Formula; Symmetry; Case; experiment; Functional; Bulk modulus K [GPa]
wurtzite zinc oxide; -; biaxial ε∥ = +2.4%, (0001) plane; unstrained ZnO (zincite, P63mc): bulk modulus 141.1 GPa (adiabatic); PBEsol; 131
orthorhombic TiTa2; Cmcm; -; -; PBEsol; 173
hR3-calcium disilicide; -; -; -; PET-OMAD-S (machine-learned potential); 62
cubic boron arsenide; -; biaxial ε∥ = -1.2%, (001) plane; unstrained BAs (cubic, F-43m): bulk modulus 148 GPa; PBEsol; 152
cubic ordered Zr0.75Ti0.25N; Pm-3m; -; -; PET-OMAD-S (machine-learned potential); 240
hexagonal TiNb2N3; P-6m2; -; -; PBEsol; 315
AlB2-type vanadium diboride; P6/mmm; at 15 GPa; VB2 (P6/mmm) at ambient pressure: bulk modulus 322 GPa; PBE; 343
rock-salt barium selenide; Fm-3m; -; bulk modulus 36 GPa (NaCl type, mean cation polyhedral modulus, equals crystal's by symmetry); PBE; 36
hexagonal NbWAlC; P6_3mc; -; -; MACE-MPA-0 (machine-learned potential); 184
wurtzite silicon carbide; -; at 5 GPa; SiC (β (3C), F-43m) at ambient pressure: bulk modulus 225 GPa (298 K, from elastic constants); PBEsol; 242
layered LiRhO2; -; -; -; PET-OMAD-S (machine-learned potential); 121
epsilon-hafnium dihydride; -; -; -; PBEsol; 158
cubic Cu3AgBr4; Pm-3m; -; -; PET-OMAD-S (machine-learned potential); 66
LiF; Fm-3m; -; bulk modulus 69.58 GPa (rock salt, 295 K, adiabatic, Hill average from single-crystal constants, ultrasonic pulse); PET-OMAD-S (machine-learned potential); 86
InAlN2; R-3m; -; -; PBEsol; 215
TaTiAl2; P4/mmm; 1 + 1 superlattice; -; PET-OMat-S (machine-learned potential); 129
perovskite barium stannate; -; at 5 GPa; BaSnO3 (cubic, Pm-3m) at ambient pressure: bulk modulus 146 GPa (ceramic); PET-OMAD-S (machine-learned potential); 173
HfWN2; P-6m2; -; -; r2SCAN; 315
rhombohedral Ta2VB6; R-3m; -; -; PET-OMAD-S (machine-learned potential); 253
tetragonal Nb2TaRu3; P4/mmm; -; -; r2SCAN; 248
YCd; Pm-3m; -; -; PBEsol; 64
cubic boron phosphide; -; under +2.25% shear between [110] and [001]; unstrained BP (F-43m): bulk modulus 175 GPa (polycrystal, 298 K); PBEsol; 169
rock-salt TiC; Fm-3m; -; bulk modulus 247 GPa (initial value from lattice parameter compression, shock-based marker pressure scale, high-pressure X-ray diffraction); LDA; 284
rock-salt zirconium nitride; Fm-3m; -; bulk modulus 248 GPa; PBEsol; 270
tetragonal Ta2RuCu; I4/mmm; -; -; PBEsol; 234
tetragonal ordered Cd0.5Zn0.5Te; P-4m2; -; -; PBEsol; 46
hexagonal LaGeSi; P6_3/mmc; -; -; PET-OMAD-S (machine-learned potential); 73
diamond (carbon); -; at 6 GPa; C (diamond, Fd-3m) at ambient pressure: bulk modulus 443 GPa (polycrystal, CVD diamond); PBE; 455
Ti2NbRu3; P4/mmm; -; -; PBEsol; 242